Computed values

GGA-PBE gives InAlAsSb (Pmn21) an atomic volume of 29.8 A^3/atom. GGA-PBE predicts that TlCl (Fm-3m, no. 225) has an atomic volume of 34.6 A^3/atom. In the lab, TlCl (Pm-3m) shows a volume of 29.68 Å³/atom (diffraction). MACE-MPA-0 (machine-learned potential) gives SnSi2O6 (C2/c) an atomic volume of 12.6 A^3/atom. GGA-PBE predicts that a (100)-oriented slab of In3PAsSb (about 9 Å thick ({100} on the underlying tetragonal axes), with N for the outermost As) has a workfunction of 4.74 eV. EAM (force field) predicts that CuAl7 (Pmmm) has an atomic volume of 16.1 A^3/atom. AM05 gives a neutral Ba vacancy (site 2 of 2) in Ba3ZrSn2O9 (P-3m1) (45-atom cell) (remark: doubtful: the moment doesn't fit the electron count, so bands are partly filled on this k-mesh) a net μ_spin per cell of 1.642 μB and a largest atomic spin magnetic moment of 0.075 μB. BLYP gives a (001)-oriented slab of Li4NH (about 10 Å thick) a calculated bandgap energy of 1.46 eV. GGA-PBE predicts that Ge substituting for P in BPS4 (I222) (16.7% Ge) (remark: doubtful) has a net μ_spin per cell of 0.408 μB and a largest atomic spin magnetic moment of 0.057 μB.